Calculated properties

With DFT (PBE), we obtain for rhombohedral PdAg₄Cd₂In (R3̄m) (at p = 6 GPa) an average volume per atom of 17.8 Å3/atom. With DFT (PBE), we obtain for monoclinic Be₈FeSi₄ (C2/m) an average volume per atom of 10.2 Å3/atom. Calculations on trigonal HfSeS (P3̄m1) (under biaxial strain of -1.5% in the (0001) plane) with PBE+D3(BJ) yield an average volume per atom of 22.3 Å3/atom. With DFT (PBEsol), we obtain for orthorhombic CrWN₂ (Pmm2) (remark: doubtful) an average volume per atom of 9.1 Å3/atom. With PET-OMAD-S (machine-learned potential), we obtain for trigonal HgZnSe₂ (P3m1) (under biaxial strain of +1% in the (0001) plane) an average volume per atom of 25.8 Å3/atom. With PBE+U, we obtain for tetragonal Hg₃Fe₄O₆F₆ (I4̄2m) an average volume per atom of 19.6 Å3/atom. With DFT (PBEsol), we obtain for HfSiO4 (Fmmm) (-2.4% uniaxial strain along [010]) an average volume per atom of 23.4 Å3/atom. Experiment gives unstrained HfSiO4 (I41/amd) a volume of 10.73 Å³/atom (diffraction). With DFT (PBE), we obtain for BaMnCu9P4 (C2/m) an average volume per atom of 14.7 Å3/atom. Calculations on rhombohedral GaAlO₃ (R3c) (+3% uniaxial strain parallel to [0001]) with SevenNet-l3i5 (machine-learned potential) yield an average volume per atom of 9.6 Å3/atom. Calculations on hexagonal TaNbN₂ (P6̄m2) with PET-OMat-S (machine-learned potential) yield an average volume per atom of 11.0 Å3/atom. Calculations on monoclinic Nb₃MoS₈ (Cm) with PBE+D3(BJ) yield an average volume per atom of 18.1 Å3/atom. With WC, we obtain for cubic RbNbO₃ (Pm3̄m) an average volume per atom of 13.0 Å3/atom. Measurements on RbNbO3 (P-1) find a volume of 17.27 Å³/atom (diffraction). With DFT (PBE), we obtain for monoclinic Cd₃In₂SiO₈ (Cm) (under biaxial strain of -2% in the (100) plane) an average volume per atom of 13.4 Å3/atom. Calculations on tetragonal PbSiGe₂ (P4̄m2) with r²SCAN+rVV10 yield an average volume per atom of 25.9 Å3/atom. Calculations on orthorhombic In₂NiAg₂Cu₇ (Pmm2) with r²SCAN+rVV10 yield an average volume per atom of 13.7 Å3/atom. Calculations on trigonal In₂AsSb (P3m1) (under biaxial strain of +2% in the (0001) plane) with SevenNet-l3i5 (machine-learned potential) yield an average volume per atom of 33.7 Å3/atom. With DFT (PBE), we obtain for cubic Hf₃CrMn₂ (Fd3̄m) an average volume per atom of 16.5 Å3/atom. With DFT (PBEsol), we obtain for Sr3Ca3Au2ZnHg (Amm2) (+2.4% biaxial strain in the (001) plane) an average volume per atom of 30.7 Å3/atom. Calculations on orthorhombic Mn₂Fe₃Ni₇ (Fmmm) with DFT (PBEsol) yield an average volume per atom of 10.9 Å3/atom. Calculations on SiIn (I-4m2) with PET-MAD-S 1.6 (machine-learned potential) yield an average volume per atom of 21.1 Å3/atom. With CHGNet 0.3.0 (machine-learned potential), we obtain for fluorite-type TbH₂ (under biaxial strain of -2.25% in the (111) plane) (remark: not the ground state) an average volume per atom of 11.8 Å3/atom. Measurements on unstrained TbH2 (Fm-3m) find a volume of 12.03 Å³/atom (diffraction). Calculations on rhombohedral HgPSe₂ (R3̄m) (at p = 0.5 GPa) with DFT (PBE) yield an average volume per atom of 22.2 Å3/atom. Calculations on trigonal InAlNSb (P3m1) (-1% uniaxial strain parallel to [0001]) with DFT-LDA yield an average volume per atom of 20.7 Å3/atom. Calculations on In2B3NAs4 (R3m) with DFT (PBE) yield an average volume per atom of 16.7 Å3/atom.